Calculated properties

CaAlPO (space group P6₃mc, #186) by HSE06+BSE -> index of refraction n at a wavelength of 589 nm accounting for electron-hole attraction 2.618
BaVNiSb₂ (space group I-4m2, #119) by GGA-PBEsol -> volume 24 Å3/atom
VGe2 (space group I4/mmm), +5.4% shear strain between [001] and [110] by r²SCAN (remark: without LO-TO splitting) -> highest-frequency Γ mode without LO–TO splitting 262 cm⁻¹
BeHgPb₂As₄ (space group I-42m, #121) by HSEsol -> volume 25 Å3/atom
InY4Ga3 (space group P4/mmm) by r²SCAN -> volume 24 Å3/atom
ordered Mg₀.₂₅Zn₁.₇₅Si (space group P-43m, #215) by r²SCAN -> mass density 4.806 g/cm³, average distance from each atom to its closest neighbor 2.537 Å, a-axis length 5.900 Å, average bond length from Mg to its 4 closest atoms 2.610 Å, average bond length from Zn to its 4 closest atoms 2.547 Å
AlBN2 (space group R3m), +2.25% shear strain between [1-100] and [0001] by r²SCAN -> E_strained − E_unstrained 1.746 meV atom⁻¹, tangential stress 3.078 GPa
CoIrAg (space group I4mm, #107) by r²SCAN -> N(E) within ~0.2 eV of E_F 0.731 states/eV per atom, avg. Fermi velocity v_F 4.606 10⁵ m/s, spin polarization P close to the Fermi level -30.71 %, largest on-site spin moment 2.098 Bohr magnetons
ZrTaSi2 (space group P21/m) by PET-OMat-S (machine-learned potential) -> Hill shear modulus 98.98 GPa, polycrystalline Young's modulus (Hill) 248.0 GPa, VRH Poisson's ratio 0.253, longitudinal wave velocity of the polycrystalline aggregate 6.009 km/s, transverse wave speed c_T in a polycrystalline solid 3.456 km/s, θ_D from the mean sound velocity 449.3 K
FeNi₂Te₄ (space group C2/m, #12), at 7.5 gigapascals by r²SCAN -> volume 19 Å3/atom
MgLa2SiO6 (space group I4/m) by PBEsol+D3(BJ) -> volume 11 Å3/atom
Mg₃Hg₃Se₅Te (space group P3m1, #156) by GGA-PBEsol -> B_0 47 GPa
MgHf₃O₄ (space group Pm-3m, #221), fixed MgHf₃N₄ cell by r²SCAN -> N(E) within ~0.2 eV of E_F 0.524 states/eV per atom
Al₄Sn (space group I4/m, #87) by LDA -> volume 18 Å3/atom
Ti3NbN4 (space group Pmm2) by SevenNet-0 (machine-learned potential) -> Hill shear modulus 147.4 GPa, polycrystalline Young's modulus (Hill) 382.1 GPa, VRH Poisson's ratio 0.296, longitudinal wave velocity of the polycrystalline aggregate 9.243 km/s, transverse wave speed c_T in a polycrystalline solid 4.976 km/s, θ_D from the mean sound velocity 762.7 K
La₂AgZn₃ (space group P-6m2, #187) by PET-OMAD-S (machine-learned potential) (remark: doubtful: it relaxed to a cell whose proportions differ from the given one's by over 8%) -> volume 21 Å3/atom
CsGeF₃ (space group R3c, #161) by DD-r2SCANH+SOC -> computed E_g (direct) 7.803 eV
C3S2 (space group Cmce) by LDA (remark: doubtful: it relaxed to a cell whose proportions differ from the given one's by over 8%; without LO-TO splitting) -> highest-frequency Γ mode without LO–TO splitting 2174 cm⁻¹
Sc2AlN3 (space group Pmmn) by GGA-PBEsol -> m_h* (harmonic average over directions) 0.397 m_0, Hill shear modulus 159.9 GPa, polycrystalline Young's modulus (Hill) 387.6 GPa, VRH Poisson's ratio 0.212, longitudinal wave velocity of the polycrystalline aggregate 10.11 km/s
SiP (space group R-3m, #166), at 3 gigapascals by LAK -> computed band gap 0.5 eV; vs observed: SiP (Cmc21) at ambient pressure: band gap = 1.71 eV
ordered Pb₂SnSTe₁.₅Se₀.₅ (space group C2, #5) by HSE12 (remark: doubtful) -> m_h* (harmonic average over directions) 0.126 m_0
MoSi2-type Ti2Pd (space group I4/mmm), +1.5% biaxial strain in the (110) plane, other dimensions held by PET-MAD-S 1.6 (machine-learned potential) -> wavenumber of the lowest-lying optical phonon at the Brillouin zone centre (negative if imaginary) 149.7 cm⁻¹
NaICl₂ (space group C2/c, #15) by HSE06 -> computed band gap 2.8 eV
CdAl₂SeTe₃ (space group P1, #1) by r²SCAN -> a-axis length 6.130 Å, length of lattice vector b 6.178 Å, unit-cell edge length c 7.188 Å, mass density 4.756 g/cm³, average distance from each atom to its closest neighbor 2.549 Å, average bond length from Al to its 4 closest atoms 2.578 Å